Computed values

r2SCAN gives Pr<sub>2</sub>Zn<sub>17</sub> (space group No. 194) a V/N of 16.0 Å^3/atom. Measurements on Pr2Zn17 (R-3m) find a volume of 16.58 Å³/atom (diffraction).
r2SCAN gives Ta3V4Sn (space group P4/mmm) a V/N of 16.2 Å^3/atom.
r2SCAN predicts that Zr5CuPb3 (space group P63/mcm) has a V/N of 21.9 Å^3/atom.
r2SCAN predicts that Rh3GaAl2 (space group P4/mmm) has a V/N of 13.3 Å^3/atom.